Computed values

1. Ta2O5 (space group Cmmm), -1.5% biaxial strain in the (001) plane: AM05 calculated band gap 2.12 eV [observed: unstrained Ta2O5 (Amm2): band gap = 4.0 eV (powder, diffuse reflectance)]
2. NiZrGe2 (space group Pmn2_1), +1.5% (001) biaxial strain: DFT (PBE) calculated band gap 0.00 eV
3. VTi3C2N2 (space group R-3m), +1.6% uniaxial deformation along [0001]: r2SCAN meta-GGA calculated band gap 0.00 eV
4. Ru5Nb3MoTi (space group Pm), +1% uniaxial deformation along [100]: DFT (PBE) calculated band gap 0.00 eV
5. WCoP (space group Pnma): SCAN calculated band gap 0.00 eV
6. Hg2CdTe3 (space group Imm2): B3LYP calculated band gap 0.77 eV
7. CuPt-ordered InGaP2 (space group R3m): DFT-LDA calculated band gap 0.71 eV [observed: band gap = 1.85 eV (CuPt-ordered, 298 K, ordered alloy, smallest gap observed)]
8. SnGeSi2O8 (space group P3m1): DFT-LDA calculated band gap 2.49 eV
9. 1T-SnSe2 (space group P-3m1): DFT (PBE) calculated band gap 0.33 eV [observed: band gap = 1.0 eV (n-type)]
10. BAlN2 (space group P3m1): GW (G₀W₀@PBE) calculated band gap 5.63 eV
11. Sc6CoTe2 (space group P-62m), -1% uniaxial strain along [0001]: DFT-LDA calculated band gap 0.00 eV
12. hexagonal molybdenum disilicide, +3.6% (0001) biaxial strain: DFT (PBEsol) (remark: doubtful: the gap is so narrow that the bands may be crossed or inverted) calculated band gap 0.08 eV